Computed values

r²SCAN run on monoclinic Cu4GeHg2S8Si in Pm finished: m_h* (harmonic average over directions) = 0.449 m_0
LC-ωPBE+SOC run on monoclinic InLaSSe in Pm, on the lattice of LaAlSeS finished: computed bandgap energy = 4.43 eV
GGA-PBEsol run on hexagonal C2Lu4PSn in P-6m2 finished: K_0 = 96 GPa
PET-MAD-S 1.6 (machine-learned potential) run on rhombohedral FPtSr in R-3m finished: elastic stiffness constant C44 = 27.92 GPa, polycrystalline Poisson's ratio ν (Hill average) = 0.352, speed of sound (longitudinal, polycrystalline) = 4.068 km/s, transverse acoustic velocity v_T in polycrystalline form = 1.943 km/s, Θ_D (elastic) = 236.3 K
v2-sregTM run on rhombohedral BNbSe in R-3m, +0.75% uniaxial strain along [1-100] finished: DOS near E_F (about ±0.2 eV) = 0.224 states/eV per atom
PET-MAD-S 1.6 (machine-learned potential) run on trigonal Hg4Se5TeZn2 in P3m1, +3% biaxial strain in the (10-10) plane, other dimensions held (remark: without LO-TO splitting) finished: top zone-centre optical mode = 200 cm-1
r²SCAN run on SnSe2 in I-42d, -4.5% uniaxial strain along [110] (remark: without LO-TO splitting) finished: top zone-centre optical mode = 242 cm-1
GGA-PBEsol run on triclinic S2SeTe3Zn6 in P1 finished: transverse acoustic velocity v_T in polycrystalline form = 2.284 km/s, Θ_D (elastic) = 264.0 K
GGA-PBEsol run on monoclinic Ag2Li2O4Zr in C2/m finished: effective mass of electrons = 0.44 m_0
r2SCAN+D3(BJ) run on monoclinic C4O6 in P21/c, at 4 GPa finished: a-axis length = 4.474 Å, b-axis length = 5.458 Å, lattice parameter c = 8.598 Å, theoretical density = 2.513 g/cm3, mean nearest-neighbour distance = 1.276 Å, shortest bond length from O to its first coordination sphere = 1.188 Å
SevenNet-0 (machine-learned potential) run on tetragonal CHf2N3Nb2 in P4/mmm finished: ΔE_f = -1.29 eV/atom
HSE run on tetragonal Ba2S2Se2Ti in I4/mmm finished: computed smallest direct gap = 0.507 eV
GGA-PBEsol run on monoclinic Cd2O8Sn3 in C2/m, at 6 GPa finished: static relative permittivity = 10.3
GGA-PBEsol run on tetragonal FH2Na2Rb in I4/mmm finished: K_0 = 25 GPa
LDA (VWN) run on CaAu2In2 in I4/mmm finished: DOS near E_F (about ±0.2 eV) = 0.501 states/eV per atom
GGA-PBEsol run on Mg2Cd3SSe4 in Imm2 finished: K_0 = 52 GPa
SCAN run on trigonal GeNaSb in P3m1 finished: V/N = 27.5 Å³/atom
GGA-PBEsol run on tetragonal SeSi2TeZr2 in P4mm, +2% biaxial strain in the (110) plane finished: lowest optical phonon frequency at Γ (imaginary shown as negative) = 85.68 cm-1
GGA-PBEsol run on zinc-blende GaP in F-43m finished: V/N = 20.1 Å³/atom; vs experiment: volume 20.24 Å³/atom (diffraction)
PET-OMAD-S (machine-learned potential) run on tetragonal Ag3Mg4RbSb4 in I4mm finished: Θ_D (elastic) = 166.4 K
r²SCAN run on trigonal P2TaV in P-3m1 finished: ΔE_f = -0.90 eV/atom
HSE run on ilmenite-type CaO3Sn, -1% biaxial strain in the (0001) plane finished: computed bandgap energy = 4.95 eV; vs experiment: unstrained CaO3Sn (R-3): band gap 4.4 eV (powder, optical absorption)
HSE run on orthorhombic CrHf2N3 in Immm finished: magnetization M = 0.46 Bohr magnetons per atom
DD-PBE0 run on rhombohedral CaClCsS in R3m, on the lattice of CaTlSCl finished: computed smallest direct gap = 5.284 eV